Computed values

Formula; Symmetry; Theory; Result; lab value
Sn2Te2Se; Cmc2_1, no. 36; DFT (PBEsol); "density 6.535 g/cm³; mean distance to the nearest neighbour 2.912 Å; lattice constant a 4.144 Å; lattice constant b 23.54 Å; lattice constant c 5.955 Å; mean distance from the Sn site to its 6 nearest neighbours 3.034 Å"; -
Li2HfF6; P-31m, no. 162; r2SCAN meta-GGA; "density 5.205 g/cm³; mean distance to the nearest neighbour 2.006 Å; lattice constant a 4.943 Å; lattice constant c 4.620 Å; mean distance from the Hf site to its 6 nearest neighbours 2.011 Å"; a = 4.975, c = 4.645 Å (diffraction structure determination)
GeSnO3; R3m; HSE06 hybrid DFT; "density 5.831 g/cm³; mean distance to the nearest neighbour 1.977 Å"; -
MoPtTi; Cmmm, no. 65; r2SCAN meta-GGA; "density 12.09 g/cm³; mean distance to the nearest neighbour 2.692 Å; lattice constant a 3.610 Å; lattice constant b 12.54 Å; lattice constant c 4.115 Å; mean distance from the Ti site to its 12 nearest neighbours 2.824 Å"; -
ordered Hg0.25Zn0.75Se; I-42m, no. 121; DFT (PBEsol); "density 6.196 g/cm³; mean distance to the nearest neighbour 2.468 Å; lattice constant a 5.764 Å; lattice constant c 11.50 Å; mean distance from the Hg site to its 4 nearest neighbours 2.640 Å"; -
ordered Cd0.75Hg0.25Te; Pc, no. 7; HSE06 hybrid DFT; "density 6.156 g/cm³; mean distance to the nearest neighbour 2.841 Å; lattice constant a 8.040 Å; lattice constant b 9.280 Å; lattice constant c 8.043 Å; β of the conventional cell 109.5 °"; -
NaMgSbCl6; P312, no. 149; DFT (PBEsol); "density 2.748 g/cm³; mean distance to the nearest neighbour 2.555 Å; lattice constant a 6.593 Å; lattice constant c 6.129 Å; mean distance from the Mg site to its 6 nearest neighbours 2.499 Å"; -
VCu2; Immm, no. 71; r2SCAN meta-GGA; "density 8.210 g/cm³; mean distance to the nearest neighbour 2.455 Å; lattice constant a 2.455 Å; lattice constant b 3.877 Å; lattice constant c 7.566 Å; mean distance from the Cu site to its 12 nearest neighbours 2.574 Å"; -
TiNb3SSe7; P3m1; r2SCAN+D3(BJ); "density 5.857 g/cm³; mean distance to the nearest neighbour 2.564 Å; lattice constant a 3.483 Å; lattice constant c 24.60 Å; mean distance from the Nb site to its 6 nearest neighbours 2.581 Å"; -
InAlN2; Pmc21; r2SCAN meta-GGA; "density 5.519 g/cm³; mean distance to the nearest neighbour 1.956 Å; lattice constant a 3.294 Å; lattice constant b 5.773 Å; lattice constant c 5.374 Å; mean distance from the Al site to its 4 nearest neighbours 1.906 Å"; -
Mo4Cu3; Fmmm, no. 69; r2SCAN meta-GGA; "density 9.794 g/cm³; mean distance to the nearest neighbour 2.584 Å; lattice constant a 3.392 Å; lattice constant b 3.900 Å; lattice constant c 29.45 Å; mean distance from the Cu site to its 14 nearest neighbours 2.799 Å"; -
SnCdTeSe; P4/mmm, no. 123; r2SCAN meta-GGA; "density 6.568 g/cm³; mean distance to the nearest neighbour 2.960 Å; lattice constant a 4.323 Å; lattice constant c 5.921 Å; mean distance from the Sn site to its 6 nearest neighbours 3.025 Å"; -
La4RhZn3; Pmm2; DFT (PBEsol); "density 7.087 g/cm³; mean distance to the nearest neighbour 2.862 Å; lattice constant a 3.926 Å; lattice constant b 4.565 Å; lattice constant c 11.17 Å; mean distance from the Zn site to its first shell of neighbours 2.912 Å"; -
TaTi5Fe4Cu2; I4/mmm; r2SCAN meta-GGA; "density 7.929 g/cm³; mean distance to the nearest neighbour 2.580 Å; lattice constant a 4.181 Å; lattice constant c 18.47 Å; mean distance from the Ta site to its 14 nearest neighbours 2.746 Å"; -
V8Ta; I4/mmm, no. 139; r2SCAN meta-GGA; "density 7.821 g/cm³; mean distance to the nearest neighbour 2.534 Å; lattice constant a 9.093 Å; lattice constant c 3.022 Å; mean distance from the Ta site to its 8 nearest neighbours 2.707 Å"; -
Li3VO4; P2/c, no. 13; HSE06 hybrid DFT; "density 3.357 g/cm³; mean distance to the nearest neighbour 1.857 Å; lattice constant a 5.002 Å; lattice constant b 5.812 Å; lattice constant c 4.883 Å; β of the conventional cell 108.9 °"; -